We ran LDA on TiGe2O6 (#162) and found that its directionally averaged hole effective mass (harmonic mean) is 1.006 m0.
We ran HSE06 on MnP-type PtGe (Pnma) (+3% biaxial strain in the (001) plane) and found that its average DOS within approximately ±0.2 eV of the Fermi level is 0.205 states/eV per atom, its strain energy Es is 21.35 meV per atom and its average of the two in-plane principal stresses (tension taken as positive) is 6.534 GPa.
When Ti3LiAl2 (#65) (cell parameters taken from Ti3ZnAl2) is calculated with HSE12s, the calculated energy gap is 0.00 eV.
We ran PET-OMat-S (machine-learned potential) on TaPt (#63) and found that its mean atomic volume is 16.8 Å³/atom.
We ran HISS on AuLi3 (#221) and found that its mean atomic volume is 16.0 Å³/atom. In experiments on AuLi3 (Fm-3m), the volume is 15.64 Å³/atom (diffraction).
When RbCsI2O6 (#6) is calculated with PBE0, the calculated energy gap is 5.07 eV.
We ran PBEsol on Si5C3Ge2 (I-4m2) (+1.6% biaxial strain in the (001) plane, other dimensions held) (remark: without LO-TO splitting) and found that its highest phonon wavenumber at q = 0 (without LO–TO splitting) is 695 cm-1.
We ran LDA on Y2TeH4 (#166) (remark: without LO-TO splitting) and found that its highest phonon wavenumber at q = 0 (without LO–TO splitting) is 1181 cm-1.
When Ba2BiI (R-3m) is calculated with r2SCAN (remark: without LO-TO splitting), the highest phonon wavenumber at q = 0 (without LO–TO splitting) is 103 cm-1.
When TaW3Ni2 (#42) is calculated with EAM (force field), the transverse acoustic velocity vT in polycrystalline form is 2.792 km/s and the Debye temperature (elastic) is 380.4 K.
When NbCrN (#129) (uniaxial strain ε = +1% along [001]) is calculated with HSE06, the lowest zone-centre optic mode frequency (negative when imaginary) is 145.9 cm-1.
We ran HSE06+D3(BJ) on SOCl2 (#11) and found that its lowest zone-centre optic mode frequency (negative when imaginary) is 35.91 cm-1.
When In2AlBSb4 (#111) is calculated with PET-MAD-S 1.6 (machine-learned potential), the B0 is 55 GPa.
When Cd2Mg2SeTe3 (#160) is calculated with PBEsol, the conduction-band effective mass is 0.12 m0.
When WSn2SSe5 (#156) is calculated with rVV10, the elastic stiffness constant C33 is 40.82 GPa, the elastic stiffness constant C44 is 10.66 GPa and the Poisson's ratio (Hill) is 0.274.
When Ti2PdAl8 (#123) is calculated with PBEsol, the lowest zone-centre optic mode frequency (negative when imaginary) is 114.1 cm-1, the ab-plane electron-phonon resistivity at 300 K is 26.55 micro-ohm cm, the phonon-induced electrical resistivity in the c direction at 300 K is 54.23 micro-ohm cm, the λ is 0.424 and the electronic MFP λe (T = 300 K) is 5.074 nm.
We ran PBEsol on Sr2Zn2In2Al3Ga (#5) (remark: without LO-TO splitting) and found that its highest phonon wavenumber at q = 0 (without LO–TO splitting) is 324 cm-1.
When Ta2AgF12 (#2) is calculated with HSE06+D3(BJ), the calculated energy gap is 0.00 eV.
We ran PBEsol on RbCN (#59) (cell parameters taken from KCN) and found that its calculated Eg^dir is 5.023 eV.
We ran r2SCAN+rVV10 on Pb4Bi2O (I4/mmm) and found that its enthalpy of formation is -0.27 eV atom⁻¹.
When BiSb3S4Te2 (#8) (uniaxial strain ε = +2% along [010]) is calculated with HSE06+D3(BJ), the calculated energy gap is 0.92 eV.
When LaY2NO2 (#164) is calculated with PBEsol, the enthalpy of formation is -2.66 eV atom⁻¹.
We ran PBEsol on Fe2Si (P-3m1) (+1% biaxial strain in the (0001) plane, other dimensions held) and found that its lowest zone-centre optic mode frequency (negative when imaginary) is 214.7 cm-1.
When Ta2Si (#164) is calculated with PBEsol, the average DOS within approximately ±0.2 eV of the Fermi level is 0.425 states/eV per atom and the mean Fermi velocity ⟨vF⟩ is 5.003 10⁵ m/s.
When CaIr2SiP (#107) is calculated with HISS, the calculated energy gap is 0.00 eV.
When Ag2LaPtGa (#107) is calculated with r2SCAN, the ρ(300 K) is 22.9 micro-ohm cm.
When cubic TiAl3 is calculated with PET-MAD-S 1.6 (machine-learned potential), the lowest zone-centre optic mode frequency (negative when imaginary) is 275.0 cm-1.
We ran PBEsol on SiO2 (#155) (under 20 GPa pressure) (remark: without LO-TO splitting) and found that its highest phonon wavenumber at q = 0 (without LO–TO splitting) is 1252 cm-1. Experiment gives SiO2 (rutile (stishovite), P42/mnm) at ambient pressure a highest zone-centre phonon of 967 cm⁻¹ (Raman scattering).
We ran PBEsol on NiAg3 (#221) and found that its mean atomic volume is 15.1 Å³/atom.
We ran PBEsol on SrPbNb2O8 (C2/m) and found that its mean atomic volume is 17.0 Å³/atom.
We ran r2SCAN on YRu2P2 (#139) and found that its mass density is 7.534 g/cc, its average nearest-neighbor distance ⟨dNN⟩ is 2.490 Å, its a is 4.032 Å, its lattice parameter c is 9.572 Å and its mean bond length between the Y site and its 16 nearest neighbours is 3.113 Å.
When Ba2InAl3 (#8) is calculated with PET-OMat-S (machine-learned potential), the B0 is 35 GPa.